Ca2Rh2Ag [C2/m, No. 12] was studied in r²SCAN+SOC, where its average DOS within approximately ±0.4 eV of the Fermi level equals 0.652 states/eV per atom. Au2B [Pnnm, No. 58] was studied in r²SCAN, where its volume equals 15.5 Å³/atom. K5AuO2Te [P4/mmm, No. 123] was studied in GGA-PBEsol (remark: without LO-TO splitting), where its highest Γ-point phonon frequency equals 595 cm^-1. Within PET-OMat-S (machine-learned potential), ZrRu2Si2 [I4/mmm, No. 139] is found to have a G_Hill of 77.76 GPa, a polycrystalline Young's modulus (Hill) of 204.7 GPa, an elastic constant C11 of 292.2 GPa, an elastic constant C12 of 133.2 GPa, an elastic constant C13 of 134.4 GPa and an elastic constant C33 of 283.6 GPa. Within GGA-PBEsol, NaBiSSe [R3m, No. 160] is found to have a volume of 24.9 Å³/atom. Within SevenNet-0+D3(BJ) (machine-learned potential), RbLiS [P4/nmm, No. 129] is found to have a volume of 22.7 Å³/atom. As measured, it has a volume of 23.67 Å³/atom (diffraction). Within r²SCAN+rVV10, Hf2SnS3Se3 [R3, No. 146] is found to have an E_form of -1.26 eV per atom. Within SG4, SrCaPtCu [F-43m, No. 216] (remark: without LO-TO splitting) is found to have a highest Γ-point phonon frequency of 186 cm^-1. TiMo3CN3 [Pm-3m, No. 221] was studied in LDA, where its calculated bandgap equals 0.00 eV. HfZrS2Se2 [Cm] (+3% uniaxial strain along [010], other dimensions held) was studied in HSE06+D3, where its mean NN distance equals 2.582 Å, its shortest S–neighbor distance in the first coordination shell equals 2.526 Å and its longest S–neighbour distance in the first coordination sphere equals 2.573 Å. Within r²SCAN, Sc3BiAs4O16 [P2, No. 3] is found to have an E_form of -2.14 eV per atom. TiMoAlN [P-6m2, No. 187] was studied in HSE, where its volume equals 12.9 Å³/atom. Within MACE-MPA-0 (machine-learned potential), TiS2 [Pa-3] (remark: without LO-TO splitting) is found to have a highest Γ-point phonon frequency of 270 cm^-1. Within r²SCAN+rVV10, Mg3Mn2HgTe6 [P3m1, No. 156] (remark: not the ground state) is found to have a volume of 33.0 Å³/atom. Within HSE, Zr2CuP [Amm2, No. 38] is found to have an E_form of -0.94 eV per atom. NiSbSe [Pmn21, No. 31] (same cell size and shape as CuSbSe) was studied in r²SCAN, where its mean NN distance equals 2.578 Å and its mean distance d_avg of the 6 nearest atoms from the Ni site equals 2.591 Å. AgPtPd2 [P4/mmm, No. 123] was studied in EAM (force field), where its lowest q = 0 optical phonon frequency ν_opt (minus sign if imaginary) equals 114.6 cm^-1. Within r²SCAN, delafossite ScCuO2 [R-3m] (+1.5% biaxial strain in the (11-20) plane, other dimensions held) is found to have a total energy per atom referenced to zero strain of 7.132 meV atom⁻¹ and an average in-plane stress (tensile positive) of 5.793 GPa. Within SCAN, BaPtTe [P63/mmc, No. 194] is found to have a calculated bandgap of 0.00 eV. AgCuCdSnSeS3 [P1, No. 1] (+3% (010) biaxial strain, out-of-plane dimension fixed) was studied in GGA-PBEsol, where its total energy per atom referenced to zero strain equals 17.15 meV atom⁻¹ and its average in-plane stress (tensile positive) equals 3.740 GPa. Within PET-OMAD-S (machine-learned potential), Y2VAsO8 [I-4m2, No. 119] is found to have a volume of 13.2 Å³/atom. Within PET-MAD-S 1.6 (machine-learned potential), Ge6S2Te3Se [Cm, No. 8] is found to have a G_Hill of 19.70 GPa, a polycrystalline Young's modulus (Hill) of 48.06 GPa, a Poisson's ratio (Hill) of 0.220, a speed of sound (longitudinal, polycrystalline) of 3.229 km/s, a S-wave velocity of the polycrystalline material of 1.935 km/s and a θD from the mean sound velocity of 217.1 K. Li3Tl [Fm-3m, No. 225] (under biaxial strain of +0.5% in the (111) plane) was studied in GGA-PBEsol, where its average DOS within approximately ±0.2 eV of the Fermi level equals 0.385 states/eV per atom, its ⟨vF⟩ equals 8.553 10⁵ m/s, its total energy per atom referenced to zero strain equals 0.184 meV atom⁻¹ and its average in-plane stress (tensile positive) equals 0.315 GPa. Within DSH, ordered CaAs0.25P2.75 [P1, No. 1] (under biaxial strain of +2% in the (100) plane) is found to have a calculated bandgap of 1.92 eV.